Computed values

We ran HSE on LaAsO4 (I4_1/a) and found that its calculated Eg (direct) is 6.28 eV.

We ran r²SCAN on Be4K3As4 (P-6m2) and found that its E_form is -0.4 eV/atom.

We ran diffusion Monte Carlo on cohesion (with LDA's fixed nodes, against r2SCAN+rVV10) on H5BNCl (Cmc21) and found that its DMC correction to the cohesive energy is -0.02 eV/atom.

We ran GGA-PBE on HgAuCs (P6_3/mmc) and found that its D_calc is 7.74 g/cm³, its E_coh is 1.61 eV/atom and its D(EF) is 0.29 per eV per atom.

When NiTiB2O6 (R-3) is calculated with r2SCAN+U, the calculated band-gap energy is 3.1 eV.

We ran r²SCAN on hexagonal MnNiGe (P63/mmc) and found that its max. atomic moment is 3.76 Bohr magnetons, its μ_0M_s is 0.00 T, its abs(P(EF)) is 0.0 % and its energetic preference for ferromagnetism over the lowest-lying alternative ordering is -18 meV per magnetic atom.

We ran r²SCAN on NiV2B2H (P4/mbm) and found that its D_calc is 6.34 g/cm³, its ΔE vs. competing phases is 69 meV atom⁻¹, its E_coh is 5.33 eV/atom and its D(EF) is 0.43 per eV per atom.

When MgMnB2O6 (R-3) is calculated with r2SCAN+U, the E_form is -2.5 eV/atom.

We ran r²SCAN on Li2AgO2 (P-4m2) and found that its volume per atom is 11 Å3/atom.

When claudetite (As2O3) (P2_1/c) is calculated with r2SCAN+D4, the volume per atom is 16 Å3/atom. In experiments on As2O3 (P21/c), the volume is 15.41 Å³/atom (diffraction).

We ran r2SCAN+rVV10 on Li2YbPb (Fm-3m) and found that its D_calc is 7.96 g/cm³, its E_coh is 2.61 eV/atom and its D(EF) is 0.144 per eV per atom.

When Fe2Mn5S8 (C2) is calculated with r2SCAN+rVV10, the energy separation between spin-up and spin-down conduction band minima is 0.71 eV.

We ran r²SCAN on LaSr3P3 (Pm-3m) and found that its max. atomic moment is 0.01 Bohr magnetons, its μ_0M_s is 0.02 T and its abs(P(EF)) is 40 %.

When Sn2K2S5 (C2/c) is calculated with GGA-PBE, the net magnetic moment μ is 0.0 μ_B/atom.

When Cd2BP5 (I-4) is calculated with GGA-PBE, the E_form is -0.1 eV/atom.

We ran vdW-DF-cx on Pb2TeBr2 (R-3m) and found that its net magnetic moment μ is 0.0 μ_B/atom.

We ran r²SCAN on CaMg5Te2O12 (P1) and found that its calculated band-gap energy is 3.9 eV.

We ran r2SCAN+rVV10 on ZrI2 (Pmn21) and found that its D_calc is 5.94 g/cm³, its ΔE vs. competing phases is -58 meV atom⁻¹ and its E_coh is 4.01 eV/atom.

When Sc2LiC (P-3m1) is calculated with r²SCAN, the D_calc is 2.32 g/cm³ and the E_coh is 4.67 eV/atom.

We ran GGA-PBE on AgSc2Li (Fm-3m) and found that its net magnetic moment μ is 0.0 μ_B/atom.

We ran r2SCAN+D4 on H3PO2 (P2_1) and found that its volume per atom is 10 Å3/atom.

We ran r²SCAN on OsMn3Th2 (P6_3/mmc) and found that its D_calc is 11.69 g/cm³, its E_coh is 5.09 eV/atom and its D(EF) is 0.925 per eV per atom.

When Ca2S2O7 (P-1) is calculated with r2SCANh, the net magnetic moment μ is 0.0 μ_B/atom.

When MoGd2O4N (P-1) is calculated with GGA-PBE, the E_form is -2.6 eV/atom.

When Na3K5O4 (P-42m) is calculated with HSE, the E_form is -1.0 eV/atom.

We ran r²SCAN on MgBaAsH (Pmn2_1) and found that its E_form is -1.0 eV/atom.

When CdCaBaP2 (Cmc2_1) is calculated with HSE, the calculated band-gap energy is 1.5 eV.

When Bi2Sr2O3Se2 (C2) is calculated with r²SCAN, the E_form is -1.8 eV/atom.

When Al3Au2PdHf3 (I-4m2) is calculated with r²SCAN, the volume per atom is 20 Å3/atom.

We ran r²SCAN on Bi5TlSr2 (I4/mmm) and found that its D_calc is 9.17 g/cm³, its E_coh is 2.62 eV/atom and its D(EF) is 0.52 per eV per atom.

When CrSbO3 (R3m) is calculated with r2SCAN+U, the D_calc is 5.88 g/cm³.

We ran r2SCAN+U on InNiKF6 (P-31c) (remark: the magnetic order is undecided) and found that its max. atomic moment is 1.75 Bohr magnetons, its μ_0M_s is 0.16 T and its energetic preference for ferromagnetism over the lowest-lying alternative ordering is 0.0 meV per magnetic atom.